Calculated properties

Crystal & Symmetry & Theory & Result & measured \\
\hline
MgZnSi$_{2}$P$_{4}$ & I$\bar{4}$ & HSE06 hybrid DFT & computed smallest valence-to-conduction band separation at the same k-point 2.01 eV; crystal density 2.80 g/cm³; ΔE vs. competing phases 13 meV/atom & - \\
La2Te2S & Pnma & G0W0 from r2SCAN, before the exciton & computed G0W0 band gap without excitonic effects 0.95 eV & - \\
Ti$_{5}$Nb$_{3}$ & Pmm2 & PBEsol+DMFT at 600 K with a fixed double counting, paramagnetic & band gap of the paramagnetic state from DMFT 0.0 eV; DMFT mass renormalization 1.20; Sommerfeld coefficient γ per formula unit from DMFT 41.0 mJ/(mol K²); largest unscreened (instantaneous) local moment along one axis within DMFT 1.76 Bohr magnetons; max. long-lived local moment m$_{z}$ (DMFT, PM phase) 0.30 Bohr magnetons & - \\
SrLaAu$_{3}$ & Cmcm & r2SCAN meta-GGA & elastic shear modulus 9 GPa; tensile modulus 25 GPa & - \\
Mg$_{6}$GeO$_{8}$ & Fm$\bar{3}$m & r2SCAN meta-GGA & r2SCAN electronic dielectric constant 2.99 & - \\
perovskite CaRhO$_{3}$ & - & r2SCAN meta-GGA & maximum on-site magnetic moment 0.50 Bohr magnetons; magnetisation μ$_{0M}$ 0.21 T; magnitude of the spin polarisation of the Fermi-level density of states 100 %; FM stabilisation energy against the most favourable competing order 28 meV per magnetic atom & - \\
Mg$_{2}$Si & Fm$\bar{3}$m & r2SCAN meta-GGA & enthalpy of formation -0.20 eV per atom & formation enthalpy = -67 kJ/mol \\
Ga-jadeite (NaGaSi$_{2}$O$_{6}$) & - & r2SCAN meta-GGA & elastic shear modulus 75 GPa; tensile modulus 188 GPa & - \\